Computed values

- Pt4AuCu [#123]: DFT-PBEsol V/N 14.7 Å³ per atom
- AlNbO4 [P2/c]: SevenNet-l3i5+D3(BJ) (machine-learned potential) V/N 10.2 Å³ per atom
- PbSi3CGe3 [#38]: DFT-PBEsol V/N 18.8 Å³ per atom
- VSi2 [#225]: SevenNet-l3i5 (machine-learned potential) V/N 15.3 Å³ per atom [experiment: VSi2 (P6422): volume 12.82 Å³/atom (diffraction)]
- SbGa2B2P5 [#160], 1.5 GPa: PET-MAD-S 1.6 (machine-learned potential) V/N 17.7 Å³ per atom
- Ti3RuZn2 [#123]: DFT-HSE06 V/N 14.9 Å³ per atom
- BaAuBSe3 [#12], 6 GPa: r²SCAN+D3(BJ)-ATM V/N 22.4 Å³ per atom
- K2Na2ZrS3Se [#8]: DFT (LDA) (remark: doubtful: the cells may differ in a second way, such as a distortion that only some of them made, so their differences needn't come from the stated change) V/N 32.5 Å³ per atom